Simulation summary

HSE06 hybrid DFT gives Cd3Be5S4Se4 (space group P3m1) a volume of 19.6 Å³ per atom. AM05 predicts that tetragonal GeTiO$_3$ (space group P4mm, No. 99) (remark: doubtful) has a conduction-band effective mass of 1.22 m0. rVV10 predicts that monoclinic C$_{20}$H$_8$Cl$_4$N$_2$ (space group P2$_1$/c, No. 14) (at 3 GPa) (remark: without LO-TO splitting) has a highest phonon wavenumber at q = 0 (without LO–TO splitting) of 3176 1/cm. WC gives Ca5Au4Al (space group P4/mmm) (on the lattice of Ca5Au4In) a density of electronic states g(E) within roughly 0.2 eV on either side of the Fermi level of 0.708 states/eV per atom. mBJ predicts that tetragonal NaCaIrH$_6$ (space group P4/nmm, No. 129) (+1.6% (001) biaxial strain, out-of-plane dimension fixed) has a conduction-band effective mass of 0.71 m0. r2SCAN meta-GGA predicts that Pd3PtCu4 (space group Im-3m) has an a-axis lattice constant of 5.964 Å, a D$_{calc}$ of 12.03 g/cc and an average nearest-neighbour interatomic distance of 2.582 Å. HSE06 hybrid DFT gives Ni2PtAl3 (space group P3m1) (-0.5% biaxial strain in the (10-10) plane) a density of electronic states g(E) within roughly 0.2 eV on either side of the Fermi level of 0.338 states/eV per atom, a strain energy of 0.229 meV/atom and a mean in-plane normal stress in the tension-positive convention of -0.926 GPa. DFT (PBEsol) gives trigonal CaCu$_2$S$_2$ (space group P$\bar{3}$m1, No. 164) a computed minimum direct band gap of 1.149 eV. DFT (PBEsol) predicts that Cd2Ge3O8 (space group C2/m) (-1.2% uniaxial strain along [100]) has a computed bandgap of 1.70 eV. rVV10 predicts that hexagonal Sr$_4$PdCuZn$_2$ (space group P$\bar{6}$m2, No. 187) has a bulk elastic modulus of 24 GPa. MACE-MPA-0+D3(BJ) (machine-learned potential) predicts that beta-tridymite silica has a volume of 17.2 Å³ per atom. In the lab, SiO2 (P63/mmc) shows a volume of 15.23 Å³/atom (diffraction). r2SCAN meta-GGA predicts that Sc4FePt (space group P4/mmm) has a reflectance R at λ = 589 nm of 51.26 %, an index of refraction at 589 nm of 2.261, an absorption index k at 589 nm of 2.815, an index of refraction at 193 nm of 1.242 and an absorption index k at 193 nm of 2.016. r2SCAN+rVV10 predicts that monoclinic molybdenum oxydibromide (space group C2/m, No. 12) ((100) in-plane biaxial strain of +2.4%) has a longest O bond length in the first coordination shell of 1.929 Å and an ε$_⊥$ (normal to the (100) plane) of -1.990 %. DFT-LDA predicts that rhombohedral RbTaBr$_6$ (space group R$\bar{3}$m, No. 166) (remark: doubtful: it includes the strain energy of another functional's geometry) has a formation energy per atom of -1.42 eV atom⁻¹. HSE06 hybrid DFT gives tetragonal Ni$_5$CdP (space group P4/mmm, No. 123) a volume of 12.1 Å³ per atom. DD-PBE0 gives NaAu3TiTe4 (space group P-43m) a computed bandgap of 1.15 eV.